DFT results

CdI2-type magnesium dibromide, 2D sheet, 4 layers; HSE06@PBE; theoretical Eg (direct): 5.758 eV; vs experiment: bulk MgBr2 (P-3m1): band gap 8.2 eV
wurtzite magnesium monosulfide(101̄0) surface, 13.9 Å film; WC; theoretical Eg (direct): 3.121 eV
LiNiOS in P3m1, trigonal; DFT (PBEsol); ΔEf: -0.92 eV per atom
ZnIn2Te4 in I-4; DFT (PBEsol); theoretical energy gap: 0.85 eV; vs experiment: band gap 1.4 eV (roughly, a direct gap, at an unstated temperature, by optical absorption)
KAsF6 in R-3, (11-20) surface, 7.4 Å film; r2SCAN meta-GGA; specific surface energy: 0.12 J/m^2
β-trisilicon tetranitride in P6₃/m, hexagonal, neutral Oᵢ center, 28-atom cell, Si-rich; SevenNet-l3i5 (machine-learned potential); defect formation energy: 1.84 eV
AgTiGe in P6̄2m, hexagonal; PET-OMat-S (machine-learned potential); ΔEf: -0.21 eV per atom
Y₂In₂AlN₅ in Imm2, orthorhombic; SevenNet-l3i5 (machine-learned potential); ΔEf: -0.71 eV per atom